Na3TaNb2O9 (space group P-3m1), +1% biaxial strain in the (0001) plane by PBE => unit cell dimension a 5.674 Å, c-axis lattice parameter 6.818 Å, calculated density 5.064 g/cc, nearest-neighbor distance averaged over all atoms 2.152 Å, min. O–1NN distance 1.990 Å, largest O–ligand distance in the first coordination shell 1.998 Å
SrMn2As2 (space group P-3m1), opposite spins on successive (11-20) layers by r²SCAN => maximum atom-resolved spin moment 3.887 Bohr magnetons; vs experiment: SrMn2As2 (trigonal CaAl2Si2-type, P-3m1): ordered moment 3.6 μB (for Mn, neutron diffraction)